DFT results

Ba4Sr2Y3Sb3O18 (#1) | HSE06 | theoretical direct gap Eg^dir 5.69 eV | theoretical SOC-corrected band gap 5.70 eV | theoretical lowest direct bandgap including spin-orbit interaction 5.70 eV
BaVS3 (Pnma) | r²SCAN | atomic volume 23.7 Å^3/atom; vs experimental value: BaVS3 (P63/mmc): volume = 21.97 Å³/atom (diffraction)
Fe(NH3)3F3 (#14) | HSE06 | theoretical energy gap 3.97 eV
Rb2ICl (#166) | r²SCAN+rVV10 shifted to the HSE06 gap | refractive index for 589 nm light polarised normal to the c axis 1.67 | index of refraction for c-polarized light (589 nm) 1.68
TlPaS3 (#148) | HSE06 | theoretical energy gap 1.88 eV
CuSc6Br10 (P-1) | r²SCAN+rVV10 | formation energy per atom -1.60 eV atom⁻¹
EuThV2O8 (#119) | r²SCAN+U | mean atomic spin moment of europium including its induced spin density 6.99 μ_B
C8H12Cl6N6O2Sn (#2) | r²SCAN + SOC | SOC-corrected r2SCAN band gap 3.19 eV